DFT results

ordered Al1.5Ga0.5NP in Pm, no. 6
functional: MACE-MPA-0 (machine-learned potential)
volume: 15.2 Å³ per atom

Zn3SSe2 in P3m1, no. 156
functional: PET-OMAD-S (machine-learned potential)
volume: 21.3 Å³ per atom

ordered Sn0.25Si0.25Ge0.5 in R3m, no. 160
functional: MACE-MPA-0 (machine-learned potential)
volume: 25.3 Å³ per atom

ordered BeSiAs0.5P1.5 in Pm, no. 6
functional: vdW-DF-cx
volume: 17.3 Å³ per atom

Ti2WGe6 in C222
functional: PET-MAD-S 1.6 (machine-learned potential)
volume: 15.4 Å³ per atom

AlGaNAs in Pmm2, no. 25
functional: SevenNet-0 (machine-learned potential)
volume: 16.4 Å³ per atom

low cristobalite (silicon(IV) oxide)
functional: PET-MAD-S 1.6 (machine-learned potential)
volume: 14.4 Å³ per atom
measured: volume 14.27 Å³/atom (296 K, diffraction)

ordered Mg0.25Cd0.25Zn0.5O in Amm2, no. 38
functional: PBE
volume: 14.0 Å³ per atom